formula	symmetry	case	theory	remark	result	lab value
Y6TeO12	R-3	(21-31) surface	r²SCAN+rVV10	-	surface energy σ 1.36 J m-2	-
LaAu11Zn	C2/m	-	DFT (r2SCAN)	-	average volume per atom 19.0 Å3/atom	-
Li3Pb	Fm-3m	(111) surface	RPBE	on (111), next to Li and Pb	Ea(H2(g) dissociative adsorption, RPBE) 0.77 eV; RPBE energy of the H2 dissociation transition state relative to the gas-phase molecule and clean surface 0.77 eV; E_ads(dissociated H2, adjacent fragments, RPBE) 0.15 eV	-
La4Au	I4/m	-	DFT (r2SCAN)	-	enthalpy of formation -0.35 eV/atom	-
CdInSbTe	Pmn2_1	-	r²SCAN+rVV10	-	enthalpy of formation -0.34 eV/atom	-
CdZn4Te4S	I-4	-	r²SCAN+rVV10	-	average volume per atom 27.2 Å3/atom	-
LaAsTe	Pnma	-	hybrid DFT (HSE06)	-	calculated lowest direct bandgap 0.49 eV; calculated band gap in the presence of spin-orbit coupling 0.40 eV; crystallographic density Dx 6.65 g/cm^3; energy relative to competing phases -51 meV per atom	-
K3I2Br	P-3m1	-	G0W0@r²SCAN	-	calculated direct–fundamental quasiparticle gap difference (G₀W₀, electron–hole interaction neglected) 0.00 eV	-
SrGaGeH	P3m1	-	hybrid DFT (HSE06)	-	calculated lowest direct bandgap 1.31 eV; calculated band gap in the presence of spin-orbit coupling 0.97 eV	-
As4Se3	R-3m	-	r²SCAN+D4	-	crystallographic density Dx 5.52 g/cm^3; energy relative to competing phases 35 meV per atom; total DOS at the Fermi energy 0.04 per eV per atom	-
AgMg2GaTe4	I-42m	interstitial hydrogen (H(i))	r²SCAN+rVV10, against HSE06's band edges	-	min(ET − EV, EC − ET) for the deepest defect level 1.07 eV; donor level below the CBM 1.07 eV; EA − EV 1.11 eV; defect formation energy of interstitial hydrogen in the +1 charge state for EF at the top of the valence band 0.78 eV	-
magnesiochromite (MgCr2O4)	-	-	DFT (r2SCAN)	-	B0 188 GPa	bulk modulus 189 GPa (spinel)
YZrSb	I4/mmm	-	DFT (r2SCAN)	-	enthalpy of formation -0.94 eV/atom	-
Ba2V3O9	P2_1	-	r²SCAN+U	-	maximum local magnetic moment 0.72 μB; magnetic polarization J 0.00 T; min(E_non-FM) − EFM -2 meV per magnetic atom	-
NbSi	Fm-3m	spin polarisation off	DFT (r2SCAN)	-	calculated energy gap 0.00 eV	-
Hf3Se2	I4/mmm	-	r²SCAN+D4, harmonic	-	lowest zone-centre optical mode frequency calculated with r2SCAN (negative if imaginary) 72 cm^-1; highest zone-centre mode frequency from r²SCAN, neglecting LO–TO splitting 195 cm^-1; lowest cell-doubling phonon frequency (r2SCAN, negative if imaginary) 22 cm^-1; frequency of the leading phonon instability in r²SCAN (negative, 0 if no mode is unstable) 0 cm^-1; r²SCAN maximum phonon frequency ω_max 214 cm^-1; average phonon frequency (r2SCAN) 141 cm^-1	-
TeSe3O	P1	antimony substituting for tellurium (Sb(Te))	r²SCAN+rVV10, against HSE06's band edges	-	min(ET − EV, EC − ET) for the deepest defect level 0.11 eV; dopant acceptor ionisation energy from the valence-band edge 0.11 eV	-
Ni2Pd	I4/mmm	interstitial beryllium (Be(i))	DFT (r2SCAN)	-	interstitial beryllium binding energy -0.81 eV; volume change on inserting one Be atom 10.9 Å³; change in total magnetic moment of the cell on adding one Be atom -0.02 μB	-
Zn2Te3O8	C2/c	-	HSE06+D3	-	average volume per atom 14.3 Å3/atom	volume 14.82 Å³/atom (diffraction)
Nb3GaC2	P63/mmc	-	DFT (r2SCAN)	-	crystallographic density Dx 7.73 g/cm^3; energy relative to competing phases -1 meV per atom; cohesive energy per atom 6.87 eV/atom; total DOS at the Fermi energy 0.26 per eV per atom	-
Sb8Te3	R-3m	(01-18) surface	r²SCAN+rVV10	-	surface energy σ 0.47 J m-2	-
In8Te12Se3	C2/c	-	hybrid DFT (HSE06)	-	calculated energy gap 1.62 eV	-
Ag4CuBr5	R3m	-	r²SCAN+rVV10	-	magnetic moment 0.00 μB/atom	-
PdIn6Sn2	Amm2	neutral missing indium atom (V(In)), In-rich	DFT (r2SCAN)	-	defect formation energy 0.22 eV	-
Nd4CuTe3	Pm-3m	-	DFT (r2SCAN)	4f levels left out	calculated energy gap 0.00 eV	-
2H-BaMnO3	P6_3/mmc	-	DFT (r2SCAN)	-	B0 94 GPa	-
FeAl2O4	I4_1/amd	-	DFT (r2SCAN)	-	G 83 GPa; Young's modulus (Y) 221 GPa	FeAl2O4 (Fd-3m): shear modulus 84.5 GPa (single crystal, MHz ultrasonics)
hexagonal FeInO3	P6_3/mmc	-	DFT (r2SCAN)	-	crystallographic density Dx 6.19 g/cm^3; energy relative to competing phases 13 meV per atom; cohesive energy per atom 4.87 eV/atom	-
Sr3Ga2O6	I4/mmm	interstitial Li	the study of a defect (r²SCAN, against HSE06's band edges)	-	defect formation energy at mid-gap under the most favorable growth conditions 0.25 eV; midgap interstitial formation energy E_form relative to the elemental phase -1.00 eV	-
Ru2TiGe	Fm-3m	(311) surface	DFT (r2SCAN)	-	surface energy σ 2.85 J m-2	-
Y4CuTe3	Cmmm	neutral missing copper atom (V(Cu))	r²SCAN+rVV10	-	change in total supercell magnetisation on introducing a vacancy 0.00 μB	-
spinel MgRh2O4	-	-	HSE06 with spin-orbit coupling where it matters, over all directions	-	CBM effective mass 0.60 m_0	-